First-principles data

- platinum (Pt) (space group Fm-3m, No. 225), ε_biax = -3% in the (001) plane: GFN1-xTB (tight binding) strain energy 3.020 meV per atom, average in-plane stress (tensile positive) -2.132 GPa
- Ti (space group Im-3m): PBEsol theoretical band-gap energy 0.00 eV [experiment: band gap = 0 eV (β (bcc), metallic, no gap)]
- CaMg2N2 (space group P-3m1), -2.4% biaxial strain in the (0001) plane, other dimensions held: HSE06 theoretical Eg^dir 3.623 eV [experiment: unstrained CaMg2N2 (P-3m1): band gap = 3.25 eV (powder, optical reflectance)]
- TiZr2NbN4 (space group P-6m2, No. 187), with the lattice vectors of HfZr2NbN4: PBE N(E) within ~0.2 eV of EF 0.433 states/eV per atom
- LaZn (space group Pm-3m, No. 221): PET-OMAD-S (machine-learned potential) average volume per atom 24.9 Å³/atom [experiment: volume = 26.37 Å³/atom (diffraction)]
- zinc-blende ZnO, ε_biax = -1.2% in the (001) plane: PBEsol (remark: without LO-TO splitting) highest Γ-point phonon frequency 400 cm⁻¹ [experiment: unstrained ZnO (P63mc): highest zone-centre phonon = 551.7 cm⁻¹ (single crystal, 10 K, inelastic neutron scattering)]
- MoRhCo2 (space group P4/mmm): MACE-MPA-0 (machine-learned potential) lowest q = 0 optical phonon frequency ν_opt (minus sign if imaginary) 110.1 cm⁻¹
- AlB2-type scandium diboride: PBEsol unit-cell parameter a 3.129 Å, cell length c 3.487 Å, ρ_calc 3.739 g/cm³, mean nearest-neighbour distance 2.041 Å, min. B–1NN distance 1.806 Å, longest B bond length in the first coordination shell 1.806 Å [experiment: a = 3.146, c = 3.517 Å (AlB2 type), density = 3.67 g/cm³ (hexagonal, theoretical density)]